Simulation summary

- nickel zirconium oxide NiZrO₃ (R3c): DFT-HSE06 magnetic moment per atom 0.00 μB/atom
- Al₂NP (P3m1): PBE0 computed E_g (direct) 0.829 eV
- GaNaSSe (P6̄m2): PBE+D3(BJ) (remark: without LO-TO splitting) highest optical phonon frequency at Γ 363 1/cm
- Co2OS (P-4m2), spins ferromagnetic: PBE+D2 (remark: doubtful: it includes the strain energy of another functional's geometry) heat of formation -0.45 eV/atom
- GaPSZn (R3m), biaxial ε_∥ = -1.5%, (0001) plane: DFT-PBEsol ε_s 10.7
- tungsten titanium molybdenum oxide W₂TiMoO₈ (Cm): DFT-r2SCAN mean Mo-site bond distance (CN = 6) 2.045 Å
- C₂HfSi (R3m), biaxial ε_∥ = +3%, (0001) plane: SevenNet-l3i5+D3(BJ) (machine-learned potential) strain-induced change in total energy 22.80 meV atom⁻¹, average in-plane stress (σ_xx + σ_yy)/2 (tensile > 0) 8.715 GPa
- CGePb₂ (R3m): PET-MAD-S 1.6 (machine-learned potential) Hill shear modulus 22.98 GPa, Young's modulus E in the Hill approximation 60.34 GPa, elastic constant C11 83.81 GPa, elastic constant C12 36.63 GPa, elastic constant C13 36.99 GPa, elastic constant C33 96.26 GPa
- vanadium palladium nickel silicide V₂PdNiSi₂ (R3m): PET-OMat-S (machine-learned potential) elastic constant C44 9.10 GPa, isotropic Poisson ratio (VRH) 0.436, v_L (polycrystal) 5.288 km/s, transverse acoustic velocity v_T in polycrystalline form 1.778 km/s, Debye temperature Θ_D from the average sound velocity 243.8 K
- Fe₂CoMn intermetallic (P4/mmm): revTPSS DOS within ~0.2 eV of E_F 0.792 states/eV per atom, Fermi velocity averaged over the Fermi surface 2.436 10⁵ m/s, DOS spin polarization near E_F 23.74 %, maximum atom-resolved spin moment 2.412 μB
- In₄SSe₃ (P3m1): PBE+D3 heat of formation -0.56 eV/atom
- ruthenium selenide RuSe₂ (P6₃/mmc): r2SCAN+rVV10 computed energy band gap 0.00 eV [experimental value: RuSe2 (Pa-3): band gap 0.9 eV]
- Nb4S3Se5 (P3m1), +3% biaxial strain in the (0001) plane: PBE+D3(BJ) a-axis length 3.479 Å, length of lattice vector c 23.61 Å, density 5.788 g/cm³, mean NN distance 2.550 Å, shortest bond length from Nb to its first coordination sphere 2.484 Å, longest center-to-vertex distance in the Nb coordination polyhedron 2.627 Å
- tin sulfide SnS (Pnma), biaxial ε_∥ = +3%, (100) plane: DFT (LDA) computed E_g (direct) 0.833 eV [experimental value: unstrained SnS (alpha-SnS, orthorhombic Pnma): smallest direct gap 1.39 eV (single crystal, 27 K, spectroscopic ellipsometry)]
- sodium yttrium copper sulfide NaY₂CuS₄ (Cmcm), uniaxial strain ε = +1.5% along [001]: DFT-PBEsol atomic volume 21.0 Å^3/atom
- 6R-CaGe₂ (R3̄m): PET-OMat-S (machine-learned potential) compression modulus 49 GPa